formula & symmetry & system & experimental value & theory & V/N [Å³/atom] \\
\hline
NbW2 & Cmmm, no. 65 & - & - & DFT-r2SCAN & 16 \\
GaCuI4 & I-4, no. 82 & at 1 GPa & GaCuI4 (I-4) at ambient pressure: volume = 35.91 Å³/atom (diffraction) & DFT-r2SCAN & 35 \\
AgCs2Cl & R3m, no. 160 & - & - & DFT-HSE06 & 50 \\
alane & Immm, no. 71 & - & AlH3 (Pnnm): volume = 9.52 Å³/atom (293 K, diffraction) & optB88-vdW & 9 \\
Cd3STe2 & Imm2 & - & - & DFT-HSE06 & 32 \\
Al6N3PAs2 & P31m & - & - & PET-OMAD-S (machine-learned potential) & 16 \\
KCO3 & R-3c & - & KCO3 (P21/c): volume = 14.96 Å³/atom (diffraction) & SevenNet-l3i5 (machine-learned potential) & 19 \\
hcp Mg & P63/mmc & -3.6% uniaxial strain along [11-20] & unstrained Mg (P63/mmc): volume = 23.79 Å³/atom (diffraction) & AM05 & 22 \\
Ta4SbC2As & P-6m2, no. 187 & - & - & MACE-MPA-0 (machine-learned potential) & 15 \\
CdAgI3 & C2/m, no. 12 & - & - & HSE06+D3(BJ) & 33 \\
Zn2CaPBr3 & Pm, no. 6 & - & - & PET-OMAD-S+D3(BJ) (machine-learned potential) & 25 \\
Zn3Ca2SrBa6 & Cmm2, no. 35 & +3% biaxial strain in the (001) plane & - & PET-MAD-S 1.6 (machine-learned potential) & 45 \\
VAgLiKTe4 & I-4, no. 82 & - & - & SCAN+rVV10 & 32 \\
Ga3IrLa & I4mm, no. 107 & - & - & DFT-HSE06 & 20 \\
MoTaNb2 & Fm-3m, no. 225 & - & - & rSCAN & 17 \\
PdAgZnIn & F-43m & - & - & DFT-HSE06 & 17 \\
Al6CuIr & P4/mmm, no. 123 & - & - & MACE-MPA-0 (machine-learned potential) & 14 \\
InAlP2 & P3m1 & - & - & DFT-PBEsol & 23 \\
AgZn2GaTe4 & I-42m & - & - & r²SCAN0 & 29 \\
VW2Si2C5 & P3m1, no. 156 & - & - & PET-MAD-S 1.6 (machine-learned potential) & 11 \\
ZrY3 & Pmm2, no. 25 & - & - & DFT-r2SCAN & 30 \\
ordered Rb1.25K0.75S & Pm, no. 6 & - & - & DFT-PBEsol & 33 \\
Bi4Ir4SeS3 & R3, no. 146 & - & - & DFT-PBEsol & 20 \\
PbVO2 & R-3m, no. 166 & +2% uniaxial strain along [11-20] & - & DFT-HSE06 & 14 \\